LuScPt2Bi2 in R3m; r²SCAN; density of states within about 0.4 eV of the Fermi energy: 0.065 states/eV per atom
AlInO3 in R3c; GGA-PBE; K0: 167 GPa
YAlO3 in R-3c, (11-20) surface, 8.0 Å film; GGA-PBE; calculated Eg^dir: 3.876 eV
fluorite-type cobalt disilicide in Fm-3m, (110) surface, 7.5 Å thick; GGA-PBE (remark: doubtful: it includes the strain energy of another functional's geometry); surface energy per unit area: 1.69 J/m²
HgTe in F-43m, (110) surface, 9.2 Å film; GGA-PBEsol; ionization energy: 4.91 eV; vs observed: HgTe (F-43m): ionisation energy = 5.5 eV (photoelectric threshold)
alpha-bismuth selenide, nanosheet, 2-layer slab; PBEsol+D3; me*: 0.10 m0
BaSeO3 (barium selenite) in P21/m, (100) surface, 8.9 Å thick; PBE0@PBE; calculated Eg^dir: 6.102 eV
InGaS3 in R3c, (11-20) surface, 9.5 Å thick; optB88-vdW; electron affinity: 5.67 eV
zinc-blende AlP in F-43m, (110) surface, 17.5 Å film; GGA-PBE; surface energy per unit area: 0.90 J/m²
SrCaOsH6 in F-43m, Co replacing Os (Co(Os)), 1-in-4 replacement; MACE-MPA-0 (machine-learned potential); substitutional energy: 0.47 eV
corundum-type indium oxide in R-3c, (0001) surface, 4.8 Å thick; r²SCAN; calculated Eg^dir: 1.662 eV; vs observed: bulk In2O3 (Ia-3): optical gap = 3.7 eV
Mg2Sb3 in P-3m1, (11-20) surface, 4.8 Å thick; GGA-PBE; density of states within about 0.2 eV of the Fermi energy: 0.644 states/eV per atom
YGaAl2N4 in P3m1, neutral missing N atom (v(N)) (next to 1 Al), 32-atom simulation cell; LDA; total spin magnetic moment of the cell: 1 Bohr magnetons; max. atomic spin moment ms: 0.093 Bohr magnetons
InScZnO4 in R3m, (11-20) surface, 8.5 Å thick; PW91; calculated Eg^dir: 1.995 eV
Cd5S3SeTe in R3m, (11-20) surface, 8.5 Å thick; PBE+D3(BJ); electron affinity: 4.15 eV
Si6C5Ge in P1, B replacing C (B(C)) (site 3 of 5), 1-in-10 replacement; GGA-PBE; substitutional energy: 0.02 eV
CoSbO4 in I-4m2, (100) surface, 3.9 Å film; GGA-PBE; electron affinity: 6.02 eV
CsVAs2Te7 in C2, (100) surface, 15.9 Å thick; AM05; max. atomic spin moment ms: 1.749 Bohr magnetons
wurtzite cadmium telluride in P63mc, (10-10) surface, 15.7 Å thick; GGA-PBE; calculated Eg^dir: 1.238 eV; vs observed: CdTe (wurtzite, P63mc): band gap = 1.53 eV (nanostructure, micro-photoluminescence)
SnSi5 in Imm2, (010) surface, 17.8 Å film, hydrogen-capped; HSE06; calculated bandgap: 1.12 eV
PbTiCl6 in R3; PET-MAD-S 1.6+D3(BJ) (machine-learned potential); K0: 14 GPa
Li5TiP3 in P-1, neutral Li antisite on the Ti site (Li(Ti)), 36-atom supercell, referenced to the pure elements; MS2 (remark: doubtful: it includes the strain energy of another functional's geometry); defect formation enthalpy ΔHf: 3.42 eV
NbW4 in I4/mmm, neutral W vacancy (next to 4 Nb and 4 W), 25-atom cell; r²SCAN; average outward breathing displacement of the defect's nearest neighbours: -0.049 angstrom; greatest distance moved by any host atom: 0.065 angstrom
TaSnSe4 in P-3m1, Sb replacing Ta (Sb(Ta)), 1-in-4 replacement; LDA; density of states within about 0.4 eV of the Fermi energy: 0.232 states/eV per atom
VCoSb in F-43m, neutral missing Sb atom (Va(Sb)), 24-atom supercell, referenced to the pure elements; PET-OMat-S (machine-learned potential); defect formation enthalpy ΔHf: 3.26 eV
Ga2PAs in R3m, neutral P vacancy (site 2 of 2), 32-atom cell; GGA-PBE; calculated highest occupied to lowest unoccupied eigenvalue gap: 0.000 eV
FeB-type titanium monosilicide, neutral Ti self-interstitial (Ti(i)), titanium-rich, 32 atoms/cell; GGA-PBE; defect formation enthalpy ΔHf: 5.22 eV
C49 titanium disilicide in Cmcm, W replacing Ti (W(Ti)), 1-in-10 replacement; GGA-PBE; density of states within about 0.4 eV of the Fermi energy: 0.335 states/eV per atom
Fe2CoNi in Pmmm, (110) surface, 4.1 Å thick; GGA-PBE; work function Φ: 4.75 eV
InGaNAs in P3m1; PET-MAD-S 1.6 (machine-learned potential); C44: 30.35 GPa; ν_VRH: 0.376; calculated Vickers hardness (empirical relation): 3.205 GPa; speed of sound (longitudinal, polycrystalline): 4.222 km s⁻¹; polycrystalline transverse sound velocity: 1.884 km s⁻¹; elastic Debye temperature θD: 237.2 K
Al2S3 in Cc, Cl substituting for S (site 3 of 3), 1 in 18; GGA-PBE; substitutional energy: 1.19 eV
Li5Sn2 in R-3m; MACE-MPA-0 (machine-learned potential); formation energy from the elements: -0.40 eV per atom; vs observed: formation enthalpy = -282 kJ/mol (δ)